DFT results

Within MACE-MPA-0 (machine-learned potential), the yttrium oxide (010) surface (Pccn) (6.1 Å film) is found to have a surface energy of 0.90 J/m2. In the lab, Y2O3 (cubic, Ia-3) shows a mean surface energy of 1.66 J/m² (surface enthalpy).
Within DFT-LDA, a two-dimensional crystal of Sn2AsBr (Pmn2_1) (2 layers) is found to have a calculated band gap of 0.38 eV.
Substitutional Ge on the As site (GeAs) (site 6 of 6) in ordered In0.875Al0.125P0.25As0.75 (Pm) (16.7% Ge) was studied in GGA-PBE, where its lattice constant a equals 8.591 Å, its lattice constant b equals 4.259 Å, its lattice constant c equals 12.25 Å, its mean distance from the doped site to its 4 nearest neighbours equals 2.676 Å and its change in volume per atom equals 0.056 %.
Within GGA-PBE, the neutral Ge vacancy (VGe) in HfSnGe2O8 (C222) (36-atom cell) is found to have a mean outward shift of the defect site's first shell of neighbours of 0.230 Å and a largest shift of a host atom of 0.588 Å.
A (10-10) thin film of TaMo3N4 (about 7 Å thick, with C for the outermost N) was studied in r²SCAN+D3(BJ)+SOC, where its work function equals 4.77 eV.
Substitutional I on the Te site (ITe) in ordered CdS0.6Se0.2Te0.2 (R3m) (1 in 4) was studied in MACE-MPA-0+D3(BJ) (machine-learned potential), where its substitution energy equals -0.45 eV.
Within GGA-PBEsol, the wurtzite indium antimonide (11-20) surface (P6_3mc) (6.9 Å film) is found to have a calculated smallest direct gap of 1.053 eV. Experimentally, bulk InSb (zincblende, F-43m) has a band gap of 0.17 eV (300 K).
Within PET-OMat-S (machine-learned potential), TaNb2 (Fmmm) is found to have a shear modulus (Hill average) of 13.82 GPa, a Young's modulus (Hill average) of 40.38 GPa, a Poisson's ratio (Hill average) of 0.461, a longitudinal speed of sound in a polycrystal of 4.155 km/s, a transverse speed of sound in a polycrystal of 1.116 km/s and an elastic Debye temperature of 143.9 K.
Within GGA-PBE, the ordered Sn0.5Ge0.5N (010) surface (Ima2) (11.7 Å film) is found to have an ionization energy of 4.46 eV.
the copper indium oxide (11-20) surface (P3m1) (8.6 Å film) was studied in GGA-PBEsol, where its surface energy equals 0.59 J/m2.
Within PET-OMAD-S (machine-learned potential), CdSb2 (Pna21) is found to have a volume of 35.1 Å³/atom.
nickel monoaluminide (P6/mmm) was studied in DFT-LDA, where its lattice constant a equals 4.846 Å, its lattice constant c equals 3.935 Å, its density equals 5.332 g/cm³, its mean distance to the nearest neighbour equals 2.416 Å and its shortest distance between two atoms equals 2.414 Å. When NiAl (Pm-3m) is measured, the density is 5.86 g/cm³.
Within RPBE, a neutral Al antisite on the Sc site (AlSc) in ordered Sc0.5Al0.5N (R-3m) (28-atom cell, from the pure elements) (remark: doubtful: it includes the strain energy of another functional's geometry) is found to have a formation energy of 1.52 eV.
Within PBE+D3, the (11-20) surface of wurtzite AlN (P63mc) (7.8 Å film) is found to have an electron affinity of 2.83 eV. Experimentally, AlN (P63mc) has an electron affinity of 1.9 eV.
Within GGA-PBEsol, substitutional Sb on the Te site (SbTe) (next to 2 Hg and 2 Zn) in ordered Hg0.25Zn0.75Te (Amm2) (25% Sb) is found to have a lattice constant a of 4.266 Å, a lattice constant b of 8.825 Å, a lattice constant c of 12.39 Å, a mean distance from the doped site to its 4 nearest neighbours of 2.662 Å and a change in volume per atom of -1.247 %.
the ordered Cd0.8Hg0.2S (11-20) surface (R3m) (8.4 Å film) was studied in GGA-PBE, where its calculated smallest direct gap equals 1.415 eV.
Within DFT-LDA, O substituting for N (next to 4 Al and 2 Sc) in Sc3Al2N5 (I4/mmm) (20% O) is found to have a calculated widest gap near the Fermi level of 0.668 eV and a calculated gap between filled and empty levels of 0.000 eV.
The neutral W vacancy (VW) (next to 3 S and 3 Se) in ordered WS1.5Se0.5 (P3m1) (24-atom cell, from the pure elements) was studied in PBE+D3(BJ), where its formation energy equals 5.39 eV.
Within SCAN, neutral interstitial S (S_i) in ordered Zr0.5Ti0.5S2 (P2_1/m) (24-atom cell, from the pure elements) (remark: doubtful: it includes the strain energy of another functional's geometry) is found to have a formation energy of 2.36 eV.
The (11-20) surface of ilmenite-type MgSnO3 (R-3) (10.7 Å film) was studied in revPBE+D3(BJ), where its ionization energy equals 6.39 eV.
the ordered Hg0.5Zn0.5Se (11-20) surface (P3m1) (6.2 Å film) was studied in GGA-PBE (remark: doubtful: it includes the strain energy of another functional's geometry), where its surface energy equals 0.14 J/m2.
the Zr2Ag (001) surface (I4/mmm) (18.2 Å film) was studied in GGA-PBE, where its work function equals 3.72 eV.
Within PBE+D3(BJ), antimony telluride (R-3m) is found to have a volume of 31.5 Å³/atom. When Sb2Te3 (R-3m) is measured, the volume is 31.97 Å³/atom (302 K, diffraction).
Al3In2GaN6 (P1) was studied in MACE-MPA-0 (machine-learned potential), where its volume equals 12.3 Å³/atom.